Within r2SCAN+rVV10, GeSiP2 (No. 156) is found to have a formation energy of -0.1 eV/atom.
Within r2SCAN, PrMoC2 (No. 62) is found to have a formation energy of -0.2 eV/atom.
KAuTe (No. 51) was studied in r2SCAN+rVV10, where its formation energy equals -0.7 eV/atom.
Within r2SCAN, ZrSeS (No. 216) is found to have a formation energy of -1.7 eV/atom.
Bi2Se3 (No. 12) was studied in r2SCAN+rVV10, where its formation energy equals -0.4 eV/atom. In experiments on Bi2Se3 (R-3m), the formation enthalpy is -139.6 kJ/mol (powder, 298 K, EMF of concentration cells).
BiFeO4 (Cmmm) was studied in r2SCAN, where its formation energy equals -1.2 eV/atom.
Within r2SCAN+rVV10, AuI (No. 67) is found to have a formation energy of 0.0 eV/atom. Experimentally, AuI (P42/ncm) has a formation enthalpy of 0 eV/atom (298 K).
Na3YIn2O6 (No. 12) was studied in HSE06, where its formation energy equals -2.1 eV/atom.
Within HSE06, CaRe2O8 (P4/nnc) is found to have a formation energy of -2.0 eV/atom.
Ag2GeF6 (P-31m) was studied in r2SCAN+D4, where its formation energy equals -2.1 eV/atom.
ScNi4P2 (P42/mnm) was studied in PBEsol, where its formation energy equals -0.9 eV/atom.
Within r2SCAN+rVV10, TlIBr (No. 139) is found to have a formation energy of -0.6 eV/atom.